Relaxed structures from a DFT study of Cr on Sb's site in Sb2Se3 (Pnma)

They can include metastable forms and reference structures, such as a clean host or a free molecule. Learned potentials proposed many of the starting structures, and made any amorphous part.

A periodic cell (CrSb23Se36, charge +1, net moment 2 μB), relaxed in DD-RSH-CAM with forces of up to 0.10 eV/Å left:
60
Lattice="0 0 -11.609 0 -11.9659 0 -12.0115 0 0" pbc="T T T"
Sb -4.262 -8.97 -11.252
Sb -4.251 -0.941 -11.279
Sb -4.338 -4.96 -11.168
Se -10.444 -9.01 -10.959
Se -10.479 -5.02 -10.956
Se -10.459 -1.036 -10.946
Se -6.711 -9.154 -10.367
Se -6.696 -0.802 -10.368
Se -6.674 -4.973 -10.083
Sb -11.636 -10.991 -9.62
Sb -11.64 -7.008 -9.624
Sb -11.648 -3.018 -9.609
Se -3.494 -10.953 -9.429
Se -3.565 -7.036 -9.408
Se -3.561 -2.932 -9.403
Se -9.521 -10.982 -8.009
Se -9.516 -7 -8.025
Se -9.515 -3.01 -8.021
Sb -5.598 -10.939 -7.774
Sb -5.681 -6.963 -7.784
Sb -5.672 -2.97 -7.8
Se -0.657 -8.979 -7.264
Se -0.651 -4.993 -7.279
Se -0.656 -0.995 -7.27
Se -4.537 -4.963 -6.491
Se -4.472 -8.941 -6.431
Se -4.471 -0.966 -6.446
Sb -10.295 -8.984 -6.235
Sb -10.291 -5.01 -6.24
Sb -10.294 -1.026 -6.237
Sb -1.723 -10.96 -5.337
Sb -1.727 -6.984 -5.342
Sb -1.724 -2.978 -5.341
Se -7.528 -10.984 -5.177
Se -7.565 -7.028 -5.144
Se -7.586 -2.964 -5.135
Se -11.369 -10.975 -4.293
Se -11.377 -6.977 -4.3
Se -11.369 -3.02 -4.31
Sb -6.379 -9.008 -3.791
Sb -6.502 -4.989 -3.757
Sb -6.403 -0.975 -3.785
Se -2.509 -4.981 -3.552
Se -2.482 -8.969 -3.545
Se -2.479 -1.003 -3.545
Se -8.607 -4.986 -2.217
Se -8.414 -9.175 -2.075
Se -8.42 -0.785 -2.052
Sb -0.336 -8.952 -1.99
Sb -0.38 -4.974 -1.973
Sb -0.334 -0.994 -1.983
Se -5.21 -10.975 -1.638
Se -5.394 -6.954 -1.515
Se -5.396 -3.004 -1.511
Se -1.47 -10.951 -0.624
Se -1.521 -6.969 -0.611
Se -1.53 -2.958 -0.611
Cr -7.391 -10.96 -0.503
Sb -7.762 -7.052 -0.45
Sb -7.754 -2.907 -0.421

A periodic cell (CrSb23Se36, net moment 3 μB), relaxed in DD-RSH-CAM:
60
Lattice="0 0 -11.609 0 -11.9659 0 -12.0115 0 0" pbc="T T T"
Sb -4.251 -8.98 -11.307
Sb -4.258 -0.934 -11.294
Sb -4.312 -4.95 -11.15
Se -10.454 -9.034 -10.952
Se -10.501 -5.039 -10.953
Se -10.481 -1.058 -10.943
Se -6.688 -9.141 -10.361
Se -6.693 -0.79 -10.355
Se -6.66 -4.981 -10.085
Sb -11.643 -11.015 -9.604
Sb -11.649 -7.036 -9.617
Sb -11.673 -3.043 -9.609
Se -3.49 -10.948 -9.445
Se -3.541 -7.014 -9.414
Se -3.561 -2.923 -9.396
Se -9.512 -10.996 -8.015
Se -9.525 -7.008 -8.022
Se -9.54 -3.019 -8.024
Sb -5.584 -10.931 -7.786
Sb -5.642 -6.952 -7.82
Sb -5.665 -2.96 -7.792
Se -0.639 -8.981 -7.261
Se -0.64 -5 -7.279
Se -0.643 -1.009 -7.267
Se -4.547 -4.95 -6.47
Se -4.459 -8.936 -6.438
Se -4.468 -0.96 -6.441
Sb -10.278 -9.008 -6.231
Sb -10.285 -5.02 -6.237
Sb -10.283 -1.036 -6.23
Sb -1.724 -10.96 -5.358
Sb -1.738 -6.974 -5.356
Sb -1.738 -2.98 -5.354
Se -7.519 -10.981 -5.173
Se -7.582 -7.032 -5.127
Se -7.595 -2.95 -5.13
Se -11.376 -10.981 -4.302
Se -11.388 -6.986 -4.316
Se -11.383 -3.013 -4.322
Sb -6.388 -9.003 -3.78
Sb -6.505 -4.994 -3.755
Sb -6.398 -0.989 -3.779
Se -2.471 -8.969 -3.559
Se -2.522 -4.98 -3.563
Se -2.471 -0.994 -3.559
Se -8.6 -4.969 -2.195
Se -8.418 -9.181 -2.062
Sb -0.328 -8.942 -2
Sb -0.387 -4.963 -1.986
Sb -0.329 -0.981 -1.988
Se -8.424 -0.778 -2.043
Se -5.214 -10.955 -1.593
Se -5.408 -6.946 -1.499
Se -5.408 -2.997 -1.492
Se -1.461 -10.939 -0.631
Se -1.526 -6.965 -0.632
Se -1.534 -2.95 -0.632
Cr -7.402 -10.954 -0.48
Sb -7.765 -7.059 -0.422
Sb -7.764 -2.9 -0.417

A periodic cell (CrSb23Se36, charge -1, net moment 4 μB), relaxed in DD-RSH-CAM:
60
Lattice="0 0 -11.609 0 -11.9659 0 -12.0115 0 0" pbc="T T T"
Sb -4.317 -9.027 -11.402
Sb -4.311 -0.898 -11.385
Sb -4.274 -4.954 -11.071
Se -10.463 -9.013 -10.932
Se -10.51 -5.038 -10.934
Se -10.485 -1.074 -10.925
Se -6.687 -9.098 -10.319
Se -6.681 -0.834 -10.318
Se -6.637 -4.973 -10.053
Sb -11.643 -11.018 -9.607
Sb -11.674 -7.033 -9.601
Sb -11.693 -3.044 -9.595
Se -3.494 -10.946 -9.499
Se -3.489 -6.987 -9.405
Se -3.513 -2.938 -9.393
Se -9.514 -10.995 -8.012
Se -9.531 -7.012 -8.022
Se -9.542 -3.019 -8.027
Sb -5.548 -10.928 -7.818
Sb -5.586 -6.945 -7.836
Sb -5.615 -2.952 -7.81
Se -0.632 -8.996 -7.259
Se -0.626 -5.003 -7.264
Se -0.635 -0.998 -7.263
Se -4.443 -8.949 -6.439
Se -4.545 -4.939 -6.427
Se -4.451 -0.942 -6.441
Sb -10.269 -9.008 -6.224
Sb -10.266 -5.025 -6.226
Sb -10.271 -1.044 -6.229
Sb -1.732 -6.988 -5.36
Sb -1.729 -2.979 -5.364
Sb -1.731 -10.96 -5.346
Se -7.556 -10.976 -5.151
Se -7.579 -7.029 -5.15
Se -7.593 -2.946 -5.149
Se -11.373 -10.983 -4.302
Se -11.377 -6.984 -4.323
Se -11.375 -3.015 -4.327
Sb -6.536 -4.995 -3.773
Sb -6.455 -9.007 -3.718
Sb -6.47 -0.983 -3.721
Se -2.461 -8.961 -3.553
Se -2.492 -4.985 -3.572
Se -2.455 -1.008 -3.559
Se -8.62 -4.968 -2.196
Se -8.516 -9.11 -2.075
Se -8.525 -0.848 -2.062
Sb -0.306 -8.937 -1.999
Sb -0.368 -4.966 -1.977
Sb -0.305 -0.99 -1.998
Se -5.051 -10.945 -1.67
Se -5.434 -6.947 -1.519
Se -5.431 -2.994 -1.507
Se -1.413 -10.944 -0.622
Se -1.526 -6.963 -0.644
Se -1.528 -2.958 -0.643
Cr -7.499 -10.957 -0.455
Sb -7.775 -7.066 -0.418
Sb -7.774 -2.892 -0.415

A periodic cell (CrSb23Se36, charge +3, net moment 2 μB), relaxed in DD-RSH-CAM with forces of up to 0.11 eV/Å left:
60
Lattice="0 0 -11.609 0 -11.9659 0 -12.0115 0 0" pbc="T T T"
Sb -4.299 -9.023 -11.227
Sb -4.376 -5.002 -11.201
Sb -4.283 -0.996 -11.231
Se -10.422 -8.955 -10.925
Se -10.44 -4.957 -10.918
Se -10.437 -0.979 -10.926
Se -6.751 -9.207 -10.373
Se -6.732 -0.817 -10.381
Se -6.686 -5.005 -10.074
Sb -11.664 -10.941 -9.646
Sb -11.654 -6.951 -9.627
Sb -11.67 -2.96 -9.626
Se -3.512 -10.993 -9.427
Se -3.549 -7.087 -9.441
Se -3.569 -2.934 -9.411
Se -9.536 -10.947 -8.032
Se -9.523 -6.965 -8.029
Se -9.532 -2.95 -8.027
Sb -5.658 -6.991 -7.798
Sb -5.677 -2.996 -7.782
Sb -5.608 -10.963 -7.725
Se -0.679 -8.951 -7.279
Se -0.673 -4.966 -7.294
Se -0.694 -0.973 -7.278
Se -4.495 -4.99 -6.516
Se -4.442 -8.97 -6.438
Se -4.465 -0.996 -6.419
Sb -10.314 -8.944 -6.255
Sb -10.316 -4.963 -6.253
Sb -10.332 -0.961 -6.258
Sb -1.704 -10.939 -5.309
Sb -1.695 -6.97 -5.31
Sb -1.695 -2.967 -5.317
Se -7.536 -11.006 -5.18
Se -7.554 -7.052 -5.175
Se -7.564 -2.989 -5.172
Se -11.342 -10.943 -4.261
Se -11.337 -6.946 -4.276
Se -11.336 -2.984 -4.278
Sb -6.395 -9.032 -3.788
Sb -6.512 -5.014 -3.775
Sb -6.407 -0.993 -3.796
Se -2.457 -8.947 -3.518
Se -2.493 -4.979 -3.523
Se -2.462 -0.995 -3.531
Se -8.611 -5.015 -2.227
Se -8.419 -9.198 -2.067
Se -8.428 -0.819 -2.065
Sb -0.303 -8.948 -1.971
Sb -0.355 -4.966 -1.954
Sb -0.317 -0.982 -1.966
Se -5.203 -11.006 -1.669
Se -5.383 -6.981 -1.511
Se -5.39 -3.04 -1.522
Se -1.475 -10.931 -0.641
Se -1.526 -6.961 -0.635
Se -1.547 -2.954 -0.641
Cr -7.38 -10.997 -0.52
Sb -7.752 -7.081 -0.438
Sb -7.757 -2.947 -0.448

A periodic cell (CrSb23Se36, charge +3), relaxed in DD-RSH-CAM:
60
Lattice="0 0 -11.609 0 -11.9659 0 -12.0115 0 0" pbc="T T T"
Sb -4.435 -11.959 -11.273
Sb -4.459 -8.049 -11.303
Se -10.177 -9.999 -11.084
Sb -4.399 -4.029 -11.095
Se -10.443 -5.953 -11.015
Se -10.446 -2.038 -11.008
Se -6.873 -11.876 -10.232
Se -6.894 -8.146 -10.237
Se -6.783 -4.053 -9.992
Sb -11.36 -11.943 -9.62
Sb -11.33 -8.028 -9.607
Se -3.596 -9.971 -9.471
Sb -11.541 -4.005 -9.502
Se -3.572 -6.053 -9.406
Se -3.619 -2.024 -9.397
Se -9.407 -3.967 -7.955
Se -9.338 -11.929 -7.924
Se -9.306 -7.919 -7.932
Sb -5.655 -9.965 -7.823
Sb -5.681 -6.01 -7.819
Sb -5.712 -1.966 -7.781
Se -0.677 -5.969 -7.482
Se -0.672 -1.934 -7.473
Se -0.674 -9.925 -7.433
Se -4.583 -11.94 -6.405
Se -4.597 -8.01 -6.39
Se -4.675 -3.988 -6.391
Sb -10.354 -9.926 -6.192
Sb -10.37 -5.957 -6.221
Sb -10.358 -1.951 -6.237
Sb -1.598 -11.904 -5.485
Sb -1.622 -7.956 -5.483
Sb -1.644 -3.943 -5.471
Se -7.605 -6.112 -5.065
Se -7.609 -10.064 -5.012
Se -7.588 -2.038 -5.047
Se -11.247 -11.906 -4.283
Se -11.26 -7.915 -4.293
Se -11.291 -3.982 -4.303
Se -2.51 -9.925 -3.729
Se -2.555 -5.943 -3.729
Sb -6.507 -4.1 -3.711
Se -2.518 -1.931 -3.731
Sb -6.532 -8.109 -3.56
Sb -6.508 -0.096 -3.586
Sb -0.419 -9.867 -2.117
Sb -0.504 -5.889 -2.076
Se -8.609 -4.032 -2.08
Sb -0.439 -1.901 -2.098
Se -8.504 -11.909 -1.861
Se -8.534 -8.156 -1.863
Se -5.294 -5.999 -1.564
Se -5.28 -2.055 -1.546
Se -5.401 -9.99 -1.445
Se -1.443 -11.861 -0.67
Se -1.548 -3.881 -0.666
Se -1.52 -7.915 -0.645
Sb -7.662 -6.043 -0.377
Sb -7.644 -2.016 -0.356
Cr -7.632 -10.006 -0.258

A periodic cell (CrSb23Se36, charge +3, net moment 2 μB), relaxed in DD-RSH-CAM:
60
Lattice="0 0 -11.609 0 -11.9659 0 -12.0115 0 0" pbc="T T T"
Sb -4.441 -8.05 -11.279
Sb -4.419 -11.959 -11.25
Se -10.194 -9.994 -11.081
Sb -4.404 -4.017 -11.1
Se -10.479 -5.951 -11.004
Se -10.479 -2.034 -11.002
Se -6.849 -11.856 -10.211
Se -6.869 -8.165 -10.205
Se -6.773 -4.041 -9.977
Sb -11.376 -11.947 -9.607
Sb -11.36 -8.018 -9.601
Sb -11.567 -3.998 -9.51
Se -3.556 -9.977 -9.449
Se -3.571 -6.044 -9.409
Se -3.611 -2.01 -9.392
Se -9.425 -3.957 -7.964
Se -9.342 -11.929 -7.92
Se -9.329 -7.936 -7.927
Sb -5.629 -9.96 -7.812
Sb -5.672 -5.993 -7.82
Sb -5.708 -1.988 -7.787
Se -0.675 -5.976 -7.48
Se -0.67 -1.924 -7.473
Se -0.682 -9.928 -7.42
Se -4.566 -11.96 -6.4
Se -4.575 -7.989 -6.377
Se -4.678 -3.985 -6.384
Sb -10.351 -9.93 -6.185
Sb -10.363 -5.957 -6.213
Sb -10.357 -1.953 -6.227
Sb -1.61 -11.905 -5.491
Sb -1.625 -7.951 -5.488
Sb -1.642 -3.942 -5.473
Se -7.572 -10.077 -5.077
Se -7.593 -6.113 -5.068
Se -7.589 -2.031 -5.041
Se -11.256 -11.912 -4.282
Se -11.262 -7.924 -4.287
Se -11.295 -3.965 -4.303
Se -2.518 -9.928 -3.73
Se -2.549 -5.941 -3.73
Sb -6.518 -4.107 -3.679
Se -2.523 -1.927 -3.73
Sb -6.515 -8.115 -3.602
Sb -6.49 -0.085 -3.603
Sb -0.416 -9.876 -2.125
Sb -0.485 -5.893 -2.082
Se -8.624 -4.044 -2.089
Sb -0.44 -1.902 -2.095
Se -8.515 -11.867 -1.898
Se -8.541 -8.195 -1.902
Se -5.306 -6.019 -1.563
Se -5.398 -10.004 -1.454
Se -5.289 -2.039 -1.544
Se -1.456 -11.855 -0.673
Se -1.509 -7.921 -0.658
Se -1.537 -3.887 -0.673
Sb -7.672 -6.053 -0.372
Sb -7.661 -2.01 -0.359
Cr -7.636 -10.013 -0.274
